Computed values

Within r²SCAN, PuNi2Si2 in #139 is found to have a max. atomic moment of 4.80 μB, a magnetization of 0.00 T, an absolute spin polarisation at the Fermi level of 0.0 % and an energetic preference for ferromagnetism over the lowest-lying alternative ordering of -49 meV per magnetic atom.
beta-NbON was studied in r²SCAN, where its mean atomic volume equals 11 A^3/atom. Measurements on NbON (P21/c) find a volume of 10.65 Å³/atom (diffraction).
Bi2MgS4 in #12 was studied in r²SCAN+rVV10, where its mean atomic volume equals 26 A^3/atom.
Within r²SCAN, the LiIr2Al (110) surface in #225 is found to have an E_surf of 2.2 J/m^2.
Within r²SCAN, the (010) surface of YPt in Cmcm is found to have a r2SCAN molecular adsorption energy of CH4 of -0.15 eV.
Cs2PbBr4 in #139 was studied in r²SCAN, where its ΔE_f equals -1.6 eV per atom.
Within r²SCAN, Eu2O2Br in #139 is found to have a D_calc of 6.54 g cm⁻³, an energy relative to competing phases of 64 meV atom⁻¹, a cohesive energy E_c of 5.26 eV per atom and a density of states at the Fermi energy of 1.35 per eV per atom.
AcPt2Pb in #51 was studied in r²SCAN+rVV10, from the elastic constants, where its v_L (polycrystal) equals 3.01 km/s, its transverse elastic wave velocity v_t of the polycrystalline material equals 1.49 km/s and its Θ_D (elastic) equals 169 K.
Within r²SCAN, Ba(OH)Br in #62 is found to have a D_calc of 4.43 g cm⁻³, an energy relative to competing phases of -47 meV atom⁻¹ and a cohesive energy E_c of 4.35 eV per atom.
Within r²SCAN, Pd(IO3)2 in #2 is found to have a ΔE_f of -0.3 eV per atom.
YAlO3 in R-3c (gap: HSE06, wavelength: 589, thickness: 500) was studied in an independent-particle absorption spectrum (r²SCAN, shifted to HSE06's gap), where its calculated energy of the absorption threshold above the fundamental gap equals 0.45 eV, its refractive index n (λ = 589 nm) equals 1.95 and its double refraction for 589 nm light equals 0.046. Experiment gives YAlO3 (Pnma) a size of the birefringence of 0.017 (single crystal, at 589 nm). Experiment gives YAlO3 (perovskite) a refractive index of 1.94 (emission peak 347 nm).
Within r²SCAN+rVV10, cubic Cs2TiI6 is found to have a conduction-band density of states effective mass of 5.53 mₑ, a m*_e along the lightest axis of 2.05 mₑ, a m*_e along the heaviest axis of 2.05 mₑ, an energy separation to the next conduction band at the CBM of 0.37 eV, a hole DOS mass of 4.15 mₑ and a m_h* along the lightest direction of 1.09 mₑ.
Within r²SCAN+rVV10, PdBi2 in #225 is found to have a mean atomic volume of 26 A^3/atom. In experiments on PdBi2 (I4/mmm), the volume is 24.46 Å³/atom (diffraction).
Within r²SCAN+rVV10, the AcPtSn (10-12) surface in #194 is found to have an E_surf of 1.0 J/m^2.
Cl|Si4|H with 5.5×10¹² electrons per cm² was studied in VASP (PBE, rigid bands), where its Stark shift ΔE_g equals 15 meV.
Within HSE, cotunnite-type PbBr2 in Pnma is found to have a calculated E_g of 4.1 eV. Experiment gives it an optical gap of 3.97 eV (8 K, polarized reflectance).
MgO: MgO with 1 B, 1 O and 2 H added, and 2 Mg removed, in charge state −1, structure 402dd8 was studied in our DFT code (PBEsol), where its relative energy (starting structure = 0) equals -0.31 eV.
Within HSE, LaYSe2S in #11 is found to have a calculated direct gap E_g^dir of 2.46 eV.
Within r²SCAN, the Ba2IrGa (100) surface in #62 is found to have an E_vac − E_F of 1.8 eV.
IrTeI in #59 was studied in r²SCAN+rVV10, where its ΔE_f equals -0.2 eV per atom.
10^19.3 cm⁻³ Ta-doped WSe2 from growth at 650 °C and anion share 0.6 was studied in HSE06 defect energies with mass action, where its log₁₀(p/cm⁻³) equals 18.35, its log₁₀(solubility/cm⁻³) equals 20.59 and its dopant supersaturation equals -0.593 eV.
Within PBE bands corrected to HSE06 with PBE electron-phonon scattering, in energy-diffusion and device equations, a 16-µm-thick diamond-cubic carbon drift layer doped at 4×10¹⁵ cm⁻³ is found to have a voltage at breakdown of 2610 V.
Within r²SCAN+rVV10, Al4GeAs2I2 in #20 is found to have a magnetization M of 0.0 μB per atom.
ScCu4Al6Si2H in #44 was studied in r²SCAN, where its mean atomic volume equals 14 A^3/atom.
Within a learned potential, which relaxed it where DFT didn't, Hf4TlC3Bi in P3m1 is found to have an average atomic volume at the MLIP-relaxed geometry of 17.14 A^3/atom, a formation energy from geometry optimization with a machine learning interatomic potential alone of -0.798 eV per atom and an energy above hull after MLIP-only relaxation of 68 meV atom⁻¹.
AcMgSi in #194 was studied in r²SCAN, where its magnetization M equals 0.2 μB per atom.
Cs3CaSnCl7 in #107 was studied in HSE, where its calculated direct gap E_g^dir equals 1.98 eV.
Within r²SCAN, Ag2InAlTe4 in #82 is found to have a ΔE_f of -0.4 eV per atom.
Within r²SCAN, BeGa2O4 in #11 is found to have a D_calc of 4.49 g cm⁻³, an energy relative to competing phases of 55 meV atom⁻¹ and a cohesive energy E_c of 5.26 eV per atom.
Within r²SCAN+rVV10, Cu3Au-type La3In is found to have a max. atomic moment of 0.14 μB, a magnetization of 0.06 T, an absolute spin polarisation at the Fermi level of 15 % and an energetic preference for ferromagnetism over the lowest-lying alternative ordering of 0.9 meV per magnetic atom.
Within HSE, InGaS3 in #9 is found to have a calculated direct gap E_g^dir of 3.04 eV. Experiment gives InGaS3 (P61) a band gap of 2.73 eV (imaging spectroscopic ellipsometry).
Within r²SCAN, Ni5Be in #10 is found to have a ΔE_f of -0.1 eV per atom.